Computed values

Crystal; Symmetry; Theory; Remark; Elastic constant C33 [GPa]; Elastic constant C44 [GPa]; Elastic constant C66 [GPa]; experiment
EuB6; Pm-3m; LAK; -; 449; 73.2; 73.2; C44 60 GPa (single crystal, 200 K, ultrasonic)
smithsonite (ZnCO3); R-3c; vdW-DF2; -; 136; 34.1; 56.4; -
alunite (Al3H6KO14S2); -; HSE; -; 58.3; 36.3; 67.5; -
hexagonal LuMnO3; No. 185; HSEsol; -; 384; 112; 61.7; -
Al3H3Mn2O14Si3; No. 11; r2SCANh; -; 289; 68.5; 95.1; -
AlCNb2 MAX phase; -; r2SCANh; -; 316; 150; 104; -
LaPO4; P21/c; B3LYP; -; 157; 46.3; 45.7; -
wulfenite (MoO4Pb); -; SCAN; -; 98.9; 27.2; 41.4; C33 93.2 GPa (single crystal), C44 26.7 GPa (wulfenite, 298 K), C66 35.4 GPa (single crystal, 293 K)
tetragonal Br5CsPb2; -; rVV10; -; 22.2; 10.8; 17.1; -
YB6; Pm-3m; revPBE; -; 444; 31.8; 31.8; -
InO4V; No. 63; r2SCAN0; -; 163; 54.0; 39.9; -
chalcopyrite As2GeZn; -; DFT-LDA; -; 112; 56.0; 55.4; -
CRe2; No. 194; vdW-DF2; -; 799; 202; 215; -
Ca3Ga3TaSi2O14; P321; DFT-LDA; -; 239; 27.9; 38.3; C33 225.1 GPa (impedance and pulse-echo), C44 41.7 GPa (296 K, at constant electric field), C66 44.2 GPa (langasite type, single crystal, 298 K, resonance-antiresonance)
Al6Ca4O16W; No. 217; r2SCANh; -; 117; 57.9; 57.9; -
Ni31Si12; No. 150; AM05; -; 341; 65.5; 81.1; -
cubanite (CuFe2S3); No. 62; HSE; -; 102; 23.2; 18.3; -
zircon-type LuO4P; No. 141; r2SCAN+D3; -; 402; 88.1; 23.4; C33 382 GPa (Brillouin scattering), C44 84.6 GPa (Brillouin scattering), C66 21.7 GPa (Brillouin scattering)
spinel Fe2MnO4; No. 227; HSE06+D3; D3 may have made this false; 239; 89.2; 89.2; -
Ga5Gd3O12; No. 230; GGA-PBE; -; 246; 80.0; 80.0; C44 90.4 GPa (garnet, single crystal, 293 K)
body-centered orthorhombic BeH2; -; LAK; -; 91.0; 32.8; 23.2; -
CaO3Sn; No. 62; GGA-PBE; -; 233; 69.2; 86.1; -
B3Ca4LaO10; No. 8; HSE06+D3; -; 166; 33.4; 50.2; -
rock salt FRb; -; HSEsol; -; 63.0; 10.7; 10.7; C44 9.1 GPa (rock salt, single crystal)
CeB6; Pm-3m; rVV10; -; 481; 73.2; 73.2; C44 79 GPa (CsCl-type)
delta3-MoN; -; rVV10; -; 673; 236; 161; -
fluorite-type Cl2Sr; -; HSEsol; -; 75.6; 10.8; 10.8; C44 9.45 GPa (fluorite, single crystal, 300 K, ultrasonic)
BaO9Si3Ti; No. 188; PBE0; -; 228; 60.3; 64.2; -
α-Zr; No. 194; revPBE+D3; -; 179; 23.7; 44.6; C33 164.8 GPa (single crystal, ultrasonic), C44 32 GPa (single crystal, ultrasonic), C66 35.3 GPa (α, single crystal, 298 K)
hexagonal B2V; -; B3LYP; -; 534; 214; 293; -
rutile F2Zn; No. 136; r2SCAN0; -; 218; 41.3; 91.4; C33 192.2 GPa, C44 39.5 GPa, C66 80.7 GPa
α-Fe2O3; R-3c; r2SCAN+D4; -; 314; 82.8; 92.7; C33 299.2 GPa (single crystal, 298 K, ultrasonic), C44 85.69 GPa (hematite, single crystal, 298 K), C66 93.5 GPa (hematite, single crystal)